First-principles data

According to DFT-PBEsol, Ti2InC MAX phase (-1% (0001) biaxial strain) has a ρ_ab (phonon-limited, 300 K) of 8.427 micro-ohm cm, an e-ph resistivity at 300 K (I ∥ c) of 39.50 micro-ohm cm, an electron-phonon coupling parameter of 0.125 and a conduction-electron mean free path at 300 K of 18.69 nm. Experimentally, unstrained Ti2InC (P63/mmc) has a resistivity of 20 μΩ cm (polycrystal, 295 K) and a resistivity of 20 μΩ cm (300 K).
At the DFT-HSE06 level, wurtzite boron monophosphide shows a theoretical minimum direct band gap of 3.639 eV. In experiments on BP (F-43m), the smallest direct gap is 4.25 eV (film, photo- and electroreflectance).